Simulation summary

Crystal	Symmetry	Case	Method	Remark	Result	experimental value
TiTaAl6	C2/m	(010) surface, 7.6 Å film	GGA-PBEsol	-	surface energy per unit area 2.1 J/m^2	-
NiCuAl3	P3m1, No. 156	(11-20)-oriented surface, 8.1 Å film	GGA-PBEsol	-	surface energy per unit area 1.6 J/m^2	-
ThPb	R-3m, No. 166	(11-20)-oriented surface, 7.0 Å film	MACE-MPA-0 (machine-learned potential)	-	surface energy per unit area 0.8 J/m^2	-
YNbO4	P2/c	-	HSE06@PBE	-	computed E_g 5.4 eV	YNbO4 (monoclinic fergusonite, C2/c): band gap = 4.56 eV (powder, 300 K, diffuse reflectance)
CaCuP	P63/mmc, No. 194	(11-20)-oriented surface, 8.0 Å film	r2SCAN meta-GGA	-	average distance from each atom to its closest neighbor 2.446 Å; slab thickness between the outermost nuclei 5.984 Å; minimum distance between any two atoms 2.211 Å	-
Mg2ZnO3	I4/mmm	-	DFT-LDA	doubtful: it includes the strain energy of another functional's geometry	heat of formation -2.4 eV/atom	-
CsPbBr2Cl	P4/mmm, No. 123	-	DFT-LDA	-	hole conductivity effective mass (directional harmonic mean) 0.180 m₀	-
ordered W0.5Mo0.5Se0.25Te1.75	Pm, No. 6	-	r²SCAN+rVV10	-	lattice parameter a 6.229 Å; length of lattice vector b 3.473 Å; length of lattice vector c 14.16 Å	-
CoPd2Ni	Pmm2, No. 25	(110)-oriented surface, 6.4 Å film	GGA-PBEsol	-	workfunction 5.2 eV	-
zirconium orthosilicate (ZrSiO4)	-	(001) surface slab, about 8 Å thick, with Se for the outermost O	GGA-PBEsol	-	computed E_g 0.3 eV	-
LiZnN	F-43m	(110) surface, 8.6 Å film	HSE06@PBE	-	computed minimum direct band gap 1.653 eV	bulk LiZnN (F-43m): band gap = 1.98 eV (photoacoustic spectroscopy)
VSnS4	P2/m, No. 10	free-standing 2D crystal, 2 layers	r2SCAN meta-GGA	-	computed E_g 0.0 eV	-
α-PbO2-type GeO2	Pbcn	(001) surface, 4.8 Å film	GGA-PBE	doubtful: it includes the strain energy of another functional's geometry	surface energy per unit area 0.7 J/m^2	-
hafnium monocarbide (HfC)	-	(110) surface slab, about 10 Å thick, with Zr for the outermost Hf	GGA-PBEsol	-	near-Fermi-level density of states (DOS, window half-width ≈ 0.2 eV) 0.330 states/eV per atom	-
Hf4TaC5	I4/m	-	MACE-MPA-0 (machine-learned potential)	-	heat of formation -1.0 eV/atom	-
ordered Mg0.25Zn0.75O	R-3m, No. 166	oxygen-site nitrogen (next to 6 Zn), 1 in 16	GGA-PBE	-	lattice parameter a 3.046 Å; length of lattice vector c 29.91 Å; average of the 6 shortest interatomic distances from the doping site 2.129 Å; relative change in volume per atom -0.019 %	-
Fe	Fm-3m	(001) surface, 3.4 Å film	DFT-LDA	doubtful: it includes the strain energy of another functional's geometry	surface energy per unit area 3.6 J/m^2	Fe (phase not stated): mean surface energy = 2.1 J/m² (generally measured just below melting point)
scandium niobate (ScNbO4)	Pmn21, No. 31	-	GGA-PBEsol	-	atomic volume 11 Å^3/atom	-
Zn2SSe	P3m1	Li substituting for Zn (next to 3 S and 1 Se), 25% Li	GGA-PBE	-	lattice parameter a 3.883 Å; length of lattice vector c 6.718 Å; average of the 4 shortest interatomic distances from the doping site 2.473 Å; relative change in volume per atom 0.666 %	-
In2AlSb3	P3m1, No. 156	aluminum-site gallium, 1 in 4	GGA-PBE	-	computed occupied-unoccupied gap 0.000 eV	-
Hf2ZrTi2N5	C2/m	Sn substituting for Ti, 1 in 6	r²SCAN+D3(BJ)-ATM+SOC	-	near-Fermi-level density of states (DOS, window half-width ≈ 0.4 eV) 0.330 states/eV per atom	-
ordered Ga0.2Al0.8P	I-4m2, No. 119	-	MACE-MPA-0 (machine-learned potential)	without LO-TO splitting	highest Γ-point phonon frequency 456 cm-1	-
titania (TiO2)	P3221, No. 154	-	GGA-PBE	-	crystal density 2.194 g/cm^3; average distance from each atom to its closest neighbor 1.822 Å; lattice parameter a 5.755 Å; length of lattice vector c 6.322 Å; average distance from Ti to its 4 nearest neighbors 1.822 Å	TiO2 (phase not stated): density = 4170 kg/m³ (rhombic form)
AgAl	P-6m2, No. 187	(11-20)-oriented surface, 7.3 Å film	WC	doubtful: it includes the strain energy of another functional's geometry	surface energy per unit area 1.1 J/m^2	-